Computed values

| Crystal | Symmetry | System | Functional | Remark | Result | measured |
|---|---|---|---|---|---|---|
| Ce2N2S | P-3m1 | - | PET-OMat-S (machine-learned potential) | - | lowest optical phonon at the zone centre (negative if imaginary) 113.4 cm⁻¹ | - |
| TaMo2 | Fd-3m | - | DFT-LDA | - | density of states within about 0.2 eV of the Fermi level 1.093 states/eV per atom | - |
| TiRhCuGa | F-43m | - | HSE06 hybrid DFT | - | volume 13.8 Å³ per atom | - |
| AlB2-type tantalum diboride | - | - | rev-vdW-DF2 | - | formation energy -0.69 eV per atom | formation enthalpy -209.2 kJ/mol (hexagonal, 298 K) |
| AgRhTe2 | R-3m | - | HSE12s | doubtful | calculated smallest direct gap 1.485 eV | - |
| TaNbB4 | Pmma | superlattice with 2/2 periodicity | DFT (PBEsol) | - | formation energy -0.76 eV per atom | - |
| Ca3Sb2S4Te2 | R-3m | - | HSE06 hybrid DFT | doubtful: it includes the strain energy of another functional's geometry | formation energy -1.32 eV per atom | - |
| L12 VPt3 | - | - | WC | - | net magnetic moment 0.33 μB per atom | saturation moment per atom 0.025 μB (4.2 K, high-field magnetization to 150 kOe) |
| Li4OBr2 | I4/mmm | uniaxial strain ε = +2.25% along [110] | PET-MAD-S 1.6 (machine-learned potential) | without LO-TO splitting | highest zone-center phonon frequency 541 cm⁻¹ | - |
| Ba3Zn2Sb4 | C2/m | - | DFT (PBEsol) | - | volume 32.2 Å³ per atom | - |
| Ca2Pd3In | R-3m | - | HSE06 hybrid DFT | - | volume 20.6 Å³ per atom | - |
| diniobium nitride (Nb2N) | P42/mnm | - | DFT-LDA | - | volume 13.2 Å³ per atom | - |
| SrEuIr4Ge4 | Cmmm | - | MACE-MPA-0 (machine-learned potential) | without LO-TO splitting | highest zone-center phonon frequency 228 cm⁻¹ | - |
| CaZrN2 | R-3m | - | DFT (PBEsol) | without LO-TO splitting | highest zone-center phonon frequency 604 cm⁻¹ | - |
| TiVCo2P2 | P-4m2 | - | PET-OMat-S (machine-learned potential) | - | bulk modulus 168 GPa | - |
| Al5P2As3 | C2 | - | DFT (PBEsol) | without LO-TO splitting | highest zone-center phonon frequency 419 cm⁻¹ | - |